First-principles data

Task: estimate the DFT (r2SCAN) result for the BaPd2As2 (114) surface (I4/mmm).
Answer: surface energy per unit area 0.72 J/m²

Task: estimate the DFT code (PBE-D4) result for Si-doped GaPO4 (ATS topology) with a charge-balancing proton.
Answer: NH3 binding energy 124 kJ/mol, H2O binding energy 67.6 kJ/mol, PH3 binding energy 46.6 kJ/mol and maximum free sphere diameter Df 5.9 Å

Q: What does DFT (PBE) give for the BaCu2 (110) surface (Fd-3m) (different surface termination) (remark: perhaps lowered by a distortion)?
A: The surface energy per unit area is 0.34 J/m².

Q: What does DD-r2SCANH with spin-orbit coupling give for K2ZnO2 (Ibam)?
A: The difference between the lowest direct and fundamental band gaps (E_dir − Eg) in DD-r2SCANH is 0.00 eV.

Q: What does r2SCAN+rVV10 give for La2Pt2H (Amm2)?
A: The V/N is 20.4 Å³/atom.

Task: estimate the r2SCAN+rVV10 result for the (10-13) surface of LaPdAs (P63/mmc).
Answer: surface energy per unit area 1.40 J/m²

When KTcO4 (I41/a) is measured, the volume is 16.99 Å³/atom (diffraction).
Task: estimate the DFT (r2SCAN) result for potassium pertechnetate (Pnma).
Answer: V/N 16.7 Å³/atom

Task: estimate the DFT (PBE) result for a +1.5%-strained surface of H2N–Si–Si–Br dimers.
Answer: destabilisation due to strain and steric congestion -0.03 eV per dimer and ionization potential (IP) 4.66 eV

Q: What does VASP (PBE+U) give for Ba–O in 10 nm of Ga28In8N36?
A: The defect energy level relative to the valence band maximum is 0.6253 eV, the log10 SRH carrier lifetime is -4.75 s and the log₁₀ η_IQE (J = 10 A/cm²) is 1.93 %.

Q: What does r2SCAN+rVV10 give for Te3I (R-3m)?
A: The ΔEf is 0.09 eV atom⁻¹.

Q: What does PBE bands corrected to HSE06 with PBE electron-phonon scattering, in an energy-diffusion equation give for a 12-µm-thick zinc-blende BP drift layer with a doping concentration of 2×10¹⁵ cm⁻³?
A: The E(αn = 10⁴ cm⁻¹) is 0.963 MV/cm.

Q: What does VASP (PBEsol, Makov-Payne) give for tin in +2%-strained Al22Ga26N48?
A: The depth of the (+/−) level is -0.477 eV, the effective electron correlation energy U is 1.04 eV and the energy for optical ionization is 0.618 eV.

In the lab, GaP (F-43m) shows a volume of 20.24 Å³/atom (diffraction).
Task: estimate the optB86b-vdW result for zinc-blende gallium phosphide (F-43m).
Answer: V/N 20.6 Å³/atom

Q: What does HSE06 defect energies in mass action give for 10^20 cm⁻³ Al-doped 4H-SiC from growth at 2100 °C and anion share 1?
A: The log10 p (cm^-3) is 18.92 and the dopant supersaturation is -0.172 eV.

Task: estimate the DFT (r2SCAN) result for YScZr3Te (Cmcm).
Answer: mass per unit volume 6.05 g/cc, decomposition energy (negative if stable) 50 meV atom⁻¹, atomisation energy per atom 5.06 eV atom⁻¹ and Fermi-level density of states 0.86 per eV per atom

Q: What does DFT (r2SCAN) give for SmOsSi3 (I4mm) (remark: 4f moments left out)?
A: The magnetic moment per atom is 0.00 Bohr magnetons per atom.

Q: What does DFT (r2SCAN) give for YBi(PO4)2 (I-4m2)?
A: The mass per unit volume is 5.39 g/cc, the decomposition energy (negative if stable) is 22 meV atom⁻¹ and the atomisation energy per atom is 5.66 eV atom⁻¹.

Q: What does RPBE give for the PdPb2 (110) surface (I4/mcm)?
A: The E_ads(C) from RPBE is 3.99 eV, the E_ads of CH3 (RPBE) is 1.39 eV and the ΔE_C* − ΔE_CH3* from RPBE is 2.60 eV.

Task: estimate the VASP (PBEsol) result for GaP doped to 10^18.5 cm⁻³ with zinc, grown at 700 °C in 10^−2 bar of hydrogen with the anion chemical potential a fraction 0.2 of the way from the anion-poor to the anion-rich limit, and subsequently annealed at 500 °C.
Answer: log10 p (cm^-3) 18.40, EA − EV 0.0404 eV and dopant supersaturation -0.420 eV

Task: estimate the DFT (r2SCAN) result for CoRh3Ir2P3 (Pmmm).
Answer: magnetic moment per atom 0.00 Bohr magnetons per atom

Task: estimate the DFT (r2SCAN) result for the LuSc4N5 (10-17) surface (R-3m) (remark: may be polar).
Answer: surface energy per unit area 2.07 J/m²

Task: estimate the DFT (r2SCAN) result for MgPd3 (P63/mmc) (remark: the magnetic order is undecided).
Answer: magnetic moment per atom 0.06 Bohr magnetons per atom

Q: What does DFT (PBE) give for La6InN3 (Amm2)?
A: The V/N is 24.8 Å³/atom.

Q: What does DD-r2SCANH with spin-orbit coupling give for YScO2Te (Cmcm)?
A: The calculated electronic band gap is 1.62 eV.